Simulation summary

[PBE+D3] orthorhombic OsB2 (space group Pmmn): unit-cell edge length a = 2.861 Å, b-axis length = 4.662 Å, cell parameter along the c axis = 4.069 Å [measured: a = 4.673, b = 2.87, c = 4.079 Å (orthorhombic OsB2 type, single crystal, 100 K, Pmmn setting, single-crystal XRD, on the paper's own axes)]
[vdW-DF2] inverse spinel MgIn2S4 (space group Imma): bulk modulus K = 56 GPa
[revPBE+D3] siderite (FeCO3) (space group R-3c) (remark: D3 may have made this false): polycrystalline shear modulus G = 46.1 GPa, polycrystalline elastic modulus E = 122 GPa, isotropic transverse contraction ratio = 0.322, elastic constant C11 = 221 GPa, elastic constant C12 = 103 GPa, elastic constant C13 = 73.8 GPa [measured: shear modulus 51 GPa (siderite, isotropic polycrystal average), Poisson's ratio 0.32 (siderite), C11 229 GPa (by Brillouin spectroscopy), C12 112 GPa (by Brillouin spectroscopy), C13 75 GPa (by Brillouin spectroscopy); FeCO3 (siderite, R-3c): Young's modulus 125 GPa (film, 298 K, average, polycrystalline corrosion scale grown on carbon steel, Vickers micro-indentation)]
[r2SCAN+rVV10] delafossite CuGaO2: volume per atom = 11 Å^3/atom [measured: volume 11.32 Å³/atom (diffraction)]
[mTASK] Li(H2SeO3)(HSeO3) (space group Pc), geometry: r2SCAN: calculated E_gap = 5.8 eV [measured: optical gap 4.9 eV (single crystal, 298 K, approximate value, optical absorption edge)]
[revTPSS] D022 VNi3: formation enthalpy = -0.3 eV per atom
[LAK] α-P4S3 (space group Pnma): volume per atom = 27 Å^3/atom [measured: volume 24.29 Å³/atom (diffraction)]
[revPBE+D3] pyrite-type PtSb2 (space group Pa-3): volume per atom = 22 Å^3/atom [measured: volume 22.28 Å³/atom (diffraction)]
[r2SCANh] NaCl-type SrS: static relative permittivity = 10 [measured: static permittivity 9.4]
[HSEsol] Cu2ZnGeSe4 (space group I-4): calculated E_gap = 1.2 eV [measured: band gap 1.38 eV (powder, diffuse reflectance)]
[vdW-DF3-opt2] orthorhombic GeS (space group Pnma): formation enthalpy = -0.3 eV per atom [measured: formation enthalpy -0.358 eV/atom (orthorhombic)]
[BEEF-vdW] brucite (Mg(OH)2): bulk modulus K = 31 GPa [measured: bulk modulus 42 GPa (quasi-hydrostatic compression)]
[r2SCAN+D4] K2FeGe3Se8 (space group P21): calculated direct band gap = 0.83 eV [measured: band gap 1.95 eV (monoclinic)]
[PBEsol] B2 ScIr (space group Pm-3m): volume per atom = 16 Å^3/atom [measured: volume 16.48 Å³/atom (diffraction)]
[AM05] Tm2S3 (space group Ia-3): unit-cell edge length a = 12.404 Å [measured: a = 12.489 Å (diffraction)]
[revPBE+D3] δ-Ni2Si: polycrystalline shear modulus G = 80.8 GPa, polycrystalline elastic modulus E = 216 GPa, isotropic transverse contraction ratio = 0.339, elastic constant C11 = 296 GPa, elastic constant C12 = 159 GPa, elastic constant C13 = 153 GPa [measured: Young's modulus 160.88 GPa]
[LAK] cubic perovskite KNiF3: polycrystalline shear modulus G = 45.8 GPa, polycrystalline elastic modulus E = 118 GPa, isotropic transverse contraction ratio = 0.287, elastic constant C11 = 171 GPa, elastic constant C12 = 53.2 GPa, elastic constant C13 = 53.2 GPa [measured: shear modulus 45.6 GPa (perovskite, 298 K, Hill average of measured single-crystal constants, ultrasonic pulse), Poisson's ratio 0.273 (cubic perovskite, 298 K, Hill average of measured single-crystal elastic constants, ultrasonic pulse)]
[r2SCAN+D4] cubic SrTiO3 (space group Pm-3m) (remark: the highest polar mode's): TO phonon frequency at Γ = 541 cm-1
[HSE06] TbPO4 (space group I41/amd): static relative permittivity = 8 [measured: static permittivity 8.5 (ceramic, microwave frequency)]
[r2SCAN0] AgAsSe2 (space group R-3m): calculated direct band gap = 1.84 eV [measured: AgAsSe2 (rocksalt (B1), Fm-3m): band gap 0.9 eV]
[MS2] transjordanite (Ni2P): unit-cell edge length a = 5.799 Å, cell parameter along the c axis = 3.328 Å [measured: a = 5.864 Å (Fe2P type, annealed at 850 C, XRD)]
[r2SCAN] CaV2O6 (space group C2/m), at the r2SCAN+rVV10 geometry (remark: of the electrons alone, at long wavelengths): RI = 1.98, linear birefringence = 0.243
[BLYP] KGaSnSe4 (space group I222): formation enthalpy = -0.7 eV per atom
[r2SCAN] spinel Ge3N4: volume per atom = 10 Å^3/atom
[RPBE] Cu6Sn5 (space group C2/c): bulk modulus K = 72 GPa [measured: bulk modulus 84.4 GPa (ultrasonic pulse-echo)]
[PBEsol] K3GdF6 (space group P21/c): maximum phonon frequency at Γ with the non-analytical term correction = 453 cm-1
[HSEsol] rock-salt ThC (space group Fm-3m): unit-cell edge length a = 5.320 Å [measured: a = 5.346 Å (fcc)]
[B3LYP] RbCu2VS4 (space group Ama2), geometry: r2SCAN: calculated E_gap = 2.5 eV [measured: band gap 1.45 eV (optical measurement)]
[r2SCAN-L] B19 TiPd (space group Pmma): volume per atom = 16 Å^3/atom [measured: TiPd (Pm-3m): volume 16.08 Å³/atom (diffraction)]
[PBE+D3] B2 TiCo: polycrystalline shear modulus G = 71.6 GPa, polycrystalline elastic modulus E = 189 GPa, isotropic transverse contraction ratio = 0.323, elastic constant C11 = 268 GPa, elastic constant C12 = 133 GPa, elastic constant C13 = 133 GPa [measured: shear modulus 54 GPa, Young's modulus 143 GPa, C11 203 GPa (rectangular parallelepiped resonance), C12 129 GPa (rectangular parallelepiped resonance)]
[vdW-DF2] tephroite (Mn2SiO4): volume per atom = 12 Å^3/atom [measured: volume 11.62 Å³/atom (diffraction)]
[HSE06] chalcopyrite AgAlSe2 (space group I-42d): unit-cell edge length a = 6.011 Å, cell parameter along the c axis = 10.982 Å [measured: a = 5.968 Å]